crystal	symmetry	case	expt.	theory	V/N [Å3/atom]
tetragonal N2OZr2	I4/mmm, #139	-	-	DFT (PBE)	18.0
tetragonal Ca2NbO6Sn	I4/m, #87	P = 2.5 GPa	-	DFT (PBEsol)	12.5
monoclinic ordered Sn0.25Ge0.5Si0.25O2	C2, #5	(100) plane strained biaxially by -3%	-	rigid-ion Morse (force field)	18.9
trigonal ordered Sc0.5Ga0.5N	P-3m1, #164	-	-	DFT (PBEsol)	10.3
trigonal B3C3MoNb5	P3m1, #156	P = 5 GPa	-	DFT (PBE)	11.3
FeCo2PtAl8	P4/mmm	at 4 GPa	-	SCAN	14.7
rhombohedral ferrous selenide	R-3m, #166	-	FeSe (P4/nmm): volume = 19.65 Å³/atom (293 K, diffraction)	DFT (PBEsol)	15.6
tetragonal Al2NiRh	P4/mmm, #123	uniaxial [001] strain of -1.2%	-	PW91	12.9